Simulation summary

According to r2SCAN, NbTa₂V₃C₆ [P4mm] has a unit-cell edge length a of 3.067 Å, a cell length c of 13.02 Å, a volumetric mass density of 9.215 g cm⁻³ and a mean NN distance of 2.097 Å.

According to PBEsol, Ag5Sn [C2] has a unit-cell edge length a of 8.792 Å, a lattice constant b of 5.049 Å, a cell length c of 5.612 Å, a volumetric mass density of 10.36 g cm⁻³, a mean NN distance of 2.896 Å and an angle between the a and c axes of the conventional cell of 122.1 degrees.

At the r2SCAN level, Nb3Ir [Pm-3n] shows a unit-cell edge length a of 5.150 Å, a volumetric mass density of 11.45 g cm⁻³, a mean NN distance of 2.651 Å and an average distance between Nb and its 14 nearest neighbours of 2.992 Å. As measured, Nb3Ir (Pm-3n) has a = 5.134 Å (diffraction) and a density of 11.52 g/cm³.

According to r2SCAN, ordered AgIn₀.₅Ga₀.₅Te₂ [I4̄2m] has a unit-cell edge length a of 6.289 Å, a cell length c of 13.08 Å, a volumetric mass density of 5.848 g cm⁻³ and a mean NN distance of 2.708 Å.

According to r2SCAN, TlYSe₂ [R3̄m] has a unit-cell edge length a of 4.170 Å, a cell length c of 23.23 Å, a volumetric mass density of 6.426 g cm⁻³ and a mean NN distance of 2.991 Å. As measured, it has a = 4.2, c = 23.26 Å (α-NaFeO2 type). As measured, TlYSe2 (monoclinic) has a density of 6.34 g/cm³ (X-ray).

According to r2SCAN, Pd₃Ti [I4/mmm] has a unit-cell edge length a of 3.904 Å, a cell length c of 7.790 Å, a volumetric mass density of 10.27 g cm⁻³, a mean NN distance of 2.757 Å and an average distance between Pd and its 12 nearest neighbours of 2.758 Å.

At the r2SCAN+D3(BJ) level, 1T-titanium diselenide shows a unit-cell edge length a of 3.527 Å, a cell length c of 6.068 Å, a volumetric mass density of 5.229 g cm⁻³, a mean NN distance of 2.545 Å and an average distance between Se and its 3 nearest neighbours of 2.545 Å. As measured, it has a = 3.539, c = 6.008 Å (1T high-temperature phase, single crystal, 300 K, synchrotron single-crystal XRD) and a density of 5.26 g/cm³ (hexagonal).

According to r2SCAN, Rh₁₀ScZr [C2/m] (uniaxial [100] strain of -2.25%) has a unit-cell edge length a of 7.548 Å, a lattice constant b of 7.777 Å, a cell length c of 6.233 Å, a volumetric mass density of 11.10 g cm⁻³, a mean NN distance of 2.676 Å and a minimum first-shell coordination distance d_min of Zr of 2.709 Å.

At the r2SCAN+D3(BJ) level, laitakarite (Bi₄Se₂S) (pressurized to 3 GPa) shows a unit-cell edge length a of 4.180 Å, a cell length c of 38.78 Å, a volumetric mass density of 8.710 g cm⁻³, a mean NN distance of 2.902 Å, a minimum first-shell coordination distance d_min of Bi of 2.854 Å and a maximum distance from Bi to its first-shell neighbors of 2.976 Å. In the lab, Bi4Se2S (laitakarite, R-3m) at ambient pressure shows a = 4.225, c = 39.93 Å and a density of 7.93 g/cm³.

At the r2SCAN level, ZrBi₂CaO₆ [R3] (pressurized to 1.5 GPa) shows a unit-cell edge length a of 5.906 Å, a cell length c of 14.70 Å, a volumetric mass density of 7.240 g cm⁻³, a mean NN distance of 2.160 Å, a minimum first-shell coordination distance d_min of Zr of 2.046 Å and a maximum distance from Zr to its first-shell neighbors of 2.196 Å.

According to r2SCAN+rVV10, PbSnSi₂Te₆ [P312] has a unit-cell edge length a of 7.179 Å, a cell length c of 7.332 Å, a volumetric mass density of 5.823 g cm⁻³ and a mean NN distance of 2.598 Å.

According to r2SCAN, InMg₇ [P6̄m2] (remark: doubtful: the k-mesh, or the interpolation on it, may be too coarse) has a unit-cell edge length a of 6.390 Å and a cell length c of 5.084 Å.

According to r2SCAN, α-PbO2-type germanium dioxide has a unit-cell edge length a of 4.310 Å, a lattice constant b of 5.326 Å, a cell length c of 4.771 Å, a volumetric mass density of 6.346 g cm⁻³, a mean NN distance of 1.866 Å and a minimum first-shell coordination distance d_min of O of 1.866 Å. Experiment gives GeO2 (amorphous) a density of 3600 kg/m³, or 3.6 g/cm³.

According to r2SCAN, Ga2AlP2As [Cm] (+1.6% uniaxial strain along [100]) has a unit-cell edge length a of 20.64 Å, a lattice constant b of 3.895 Å, a cell length c of 6.781 Å, a volumetric mass density of 3.936 g cm⁻³, a mean NN distance of 2.385 Å and a minimum first-shell coordination distance d_min of Al of 2.364 Å.

According to r2SCAN, RhMnHf₂ [P4/mmm] has a unit-cell edge length a of 3.191 Å, a cell length c of 6.391 Å, a volumetric mass density of 13.13 g cm⁻³ and a mean NN distance of 2.744 Å.

According to r2SCAN+D3(BJ), orthorhombic silicon diselenide (pressurized to 0.5 GPa) has a unit-cell edge length a of 5.858 Å, a cell length c of 5.817 Å, a volumetric mass density of 3.820 g cm⁻³, a mean NN distance of 2.278 Å, a minimum first-shell coordination distance d_min of Si of 2.278 Å and a maximum distance from Si to its first-shell neighbors of 2.278 Å. When SiSe2 (Ibam) is measured, a = 5.998 Å (structure determination, on the paper's own axes). When SiSe2 (Ibam) at ambient pressure is measured, the density is 3.65 g/cm³.

According to r2SCAN, BaPdGe3 [I4mm] (at 2 GPa) has a unit-cell edge length a of 4.551 Å, a cell length c of 10.27 Å, a volumetric mass density of 7.209 g cm⁻³, a mean NN distance of 2.711 Å, a minimum first-shell coordination distance d_min of Ba of 3.394 Å and a maximum distance from Ba to its first-shell neighbors of 3.639 Å. Measurements on BaPdGe3 (I4mm) at ambient pressure find a = 4.551 Å (single crystal, single-crystal X-ray diffraction).

According to r2SCAN, ordered Ba₀.₅Ca₀.₅InAlTe₄ [P422] (-3% (001) biaxial strain) has a unit-cell edge length a of 8.197 Å, a cell length c of 7.134 Å, a volumetric mass density of 5.134 g cm⁻³, a mean NN distance of 2.783 Å, a minimum first-shell coordination distance d_min of In of 2.808 Å and a maximum distance from In to its first-shell neighbors of 2.808 Å.

According to HSE06, β-bismuth tetratitanate (uniaxial [010] strain of -0.5%) has a unit-cell edge length a of 14.74 Å, a lattice constant b of 3.741 Å, a cell length c of 10.18 Å, a volumetric mass density of 6.331 g cm⁻³, a mean NN distance of 1.932 Å and a minimum first-shell coordination distance d_min of Ti of 1.782 Å. In the lab, unstrained Bi2Ti4O11 (C2/c) shows a density of 6.1 g/cm³ (single crystal, pycnometric).

According to r2SCAN, Al₃As₂Sb [I4̄m2] (+2.25% (110) biaxial strain) has a unit-cell edge length a of 4.139 Å, a cell length c of 17.91 Å, a volumetric mass density of 3.820 g cm⁻³, a mean NN distance of 2.529 Å, a minimum first-shell coordination distance d_min of Sb of 2.646 Å and a maximum distance from Sb to its first-shell neighbors of 2.646 Å.

According to r2SCAN, KHO [P2₁] has a unit-cell edge length a of 3.922 Å, a lattice constant b of 3.966 Å, a cell length c of 5.593 Å, a volumetric mass density of 2.286 g cm⁻³, a mean NN distance of 1.538 Å and an average distance between K and its 9 nearest neighbours of 2.748 Å. Measurements on KHO (α, P21/m) find a density of 2.12 g/cm³ (298 K).

At the r2SCAN level, ordered ScP₀.₂₅As₀.₇₅ [Cmmm] (uniaxial [010] strain of +3%) shows a unit-cell edge length a of 7.658 Å, a lattice constant b of 11.20 Å, a cell length c of 3.824 Å, a volumetric mass density of 4.410 g cm⁻³, a mean NN distance of 2.699 Å and a minimum first-shell coordination distance d_min of As of 2.706 Å.

According to r2SCAN, AlSr₂AsO₆ [Fm3̄m] has a unit-cell edge length a of 7.544 Å, a volumetric mass density of 5.774 g cm⁻³, a mean NN distance of 2.018 Å, a minimum first-shell coordination distance d_min of Sr of 2.667 Å and a maximum distance from Sr to its first-shell neighbors of 2.667 Å.

According to r2SCAN, Mo₅Ta [P2/m] has a unit-cell edge length a of 4.488 Å, a lattice constant b of 4.484 Å, a cell length c of 5.260 Å, a volumetric mass density of 11.44 g cm⁻³, a mean NN distance of 2.734 Å and an average distance between Ta and its 8 nearest neighbours of 2.759 Å.

According to r2SCAN, VMgO₃ [Cmcm] has a unit-cell edge length a of 5.252 Å, a lattice constant b of 10.10 Å, a cell length c of 5.226 Å, a volumetric mass density of 2.953 g cm⁻³ and a mean NN distance of 1.823 Å.

According to r2SCAN, AlGa₂NP₂ [I4̄m2] has a unit-cell edge length a of 3.648 Å, a cell length c of 15.36 Å, a volumetric mass density of 3.938 g cm⁻³, a mean NN distance of 2.195 Å, a minimum first-shell coordination distance d_min of N of 2.075 Å and a maximum distance from N to its first-shell neighbors of 2.075 Å.

According to r2SCAN, Al3P2As [Imm2] has a unit-cell edge length a of 3.918 Å, a lattice constant b of 11.75 Å, a cell length c of 5.536 Å, a volumetric mass density of 2.838 g cm⁻³, a mean NN distance of 2.382 Å and a minimum first-shell coordination distance d_min of Al of 2.371 Å.

According to r2SCAN, Ca₃NF₃ [Pm3̄m] has a unit-cell edge length a of 4.792 Å, a volumetric mass density of 2.886 g cm⁻³ and a mean NN distance of 2.396 Å.

According to r2SCAN, CsKRb2Li4Te4 [I4mm] (+0.75% biaxial strain in the (001) plane) has a unit-cell edge length a of 7.062 Å, a cell length c of 15.94 Å, a volumetric mass density of 3.682 g cm⁻³, a mean NN distance of 3.142 Å, a minimum first-shell coordination distance d_min of Cs of 3.744 Å and a maximum distance from Cs to its first-shell neighbors of 3.782 Å.

According to r2SCAN, Si₂CGe [P3m1] (+1.6% (0001) biaxial strain) has a unit-cell edge length a of 3.507 Å, a cell length c of 5.869 Å, a volumetric mass density of 3.741 g cm⁻³, a mean NN distance of 2.051 Å, a minimum first-shell coordination distance d_min of C of 1.918 Å and a maximum distance from C to its first-shell neighbors of 2.096 Å.

According to PBEsol, TlSbF₆ (thallium hexafluoroantimonate) [C2/m] (+0.5% (001) biaxial strain) has a unit-cell edge length a of 8.392 Å, a lattice constant b of 7.028 Å, a cell length c of 5.814 Å, a volumetric mass density of 4.661 g cm⁻³, a mean NN distance of 2.020 Å and a minimum first-shell coordination distance d_min of Sb of 1.905 Å.

According to HSE06, Cd5ZnSSe5 [R3] (-1% biaxial strain in the (0001) plane) has a unit-cell edge length a of 7.312 Å, a cell length c of 21.02 Å, a volumetric mass density of 5.397 g cm⁻³, a mean NN distance of 2.526 Å, a minimum first-shell coordination distance d_min of Cd of 2.529 Å and a maximum distance from Cd to its first-shell neighbors of 2.660 Å.